Simulation summary

At the rVV10 level, AlClBr2 (P1, No. 1) (remark: doubtful: it relaxed to a cell whose proportions differ from the given one's by over 8%) shows a lowest Γ-point phonon frequency excluding acoustic modes (imaginary reported as negative) of 71.23 1/cm.

When CaGeO3 (Pnma) is measured, a = 5.27, b = 7.447, c = 5.261 Å (single crystal, 295 K, single-crystal X-ray diffraction, on the paper's own axes). When unstrained CaGeO3 (perovskite, Pnma) is measured, the density is 5.17 g/cm³. At the DFT (r2SCAN) level, CaGeO3 perovskite (Pnma, No. 62) (+1% axial strain in the [001] direction) shows a unit-cell edge length a of 5.276 Å, a b-axis length of 7.422 Å, a c of 5.314 Å, a mass density of 5.130 g/cm3, an average nearest-neighbour interatomic distance of 1.984 Å and a shortest O–neighbor distance in the first coordination shell of 1.892 Å.

At the DFT-PBEsol level, ScHfTi2P2 (I4mm, No. 107) shows a ΔH_f of -1.2 eV atom⁻¹.

At the DFT-PBEsol level, KRhSe2 (P-3m1) shows an elastic stiffness coefficient c13 of 33.83 GPa, an elastic stiffness coefficient c33 of 85.22 GPa, an elastic stiffness coefficient c44 of 27.07 GPa, a ν_VRH of 0.276, a longitudinal sound velocity v_l (polycrystalline) of 4.260 km/s and an aggregate shear-wave velocity V_S of 2.368 km/s.

Experimentally, LaNi2P2 (I4/mmm) at ambient pressure has a volume of 15.47 Å³/atom (diffraction). At the DFT (r2SCAN) level, LaNi2P2 (I4/mmm, No. 139) (under an applied pressure of 5 GPa) shows an atomic volume of 15 Å³ per atom.

According to DFT-PBEsol, Ti3Mg2 (R-3m, No. 166) (remark: without LO-TO splitting) has a maximum zone-center phonon frequency (no LO-TO splitting) of 316 1/cm.

At the GW (G₀W₀@r²SCAN) level, Rb4Li2BiSb (Amm2) (+3% uniaxial strain along [001]) shows a calculated band gap E_g of 1.3 eV.

According to DFT (r2SCAN), CdAlInGeSbAs3 (P1, No. 1) has a mass density of 5.204 g/cm3, an average nearest-neighbour interatomic distance of 2.522 Å, a unit-cell edge length a of 6.047 Å, a b-axis length of 6.056 Å, a c of 7.221 Å and an average distance from In to its 4 nearest neighbors of 2.690 Å.

At the DFT (r2SCAN) level, KGaC (P6_3/mmc, No. 194) shows an ω_max(Γ) of the simulation cell of 678.9 1/cm.

At the PET-OMAD-S (machine-learned potential) level, SrLaCu2P2 (P-3m1, No. 164) (remark: without LO-TO splitting) shows a maximum zone-center phonon frequency (no LO-TO splitting) of 288 1/cm.

At the HLE16 level, Na2In2OSe3 (C2) shows an average electron effective mass of 0.43 m_0.

At the hybrid DFT (HSE06) level, PbB2HfSe6 (R-3, No. 148) shows a calculated smallest direct gap of 1.900 eV.